Simulation summary

## PbCdSn2S4 (space group P2/m)
r²SCAN results
volume: 24.0 Å³ per atom

## orthorhombic CdHg4Se3Te2 (space group Imm2, No. 44), +0.8% biaxial strain in the (001) plane
PBEsol results
volume: 31.1 Å³ per atom

## chalcopyrite CdGeP2 (space group I-42d), -2% biaxial strain in the (110) plane
PBEsol results
volume: 21.6 Å³ per atom
experimental value: unstrained CdGeP2 (I-42d): volume = 22.15 Å³/atom (diffraction)

## MnRuPtAl (space group F-43m)
PBEsol results
volume: 13.5 Å³ per atom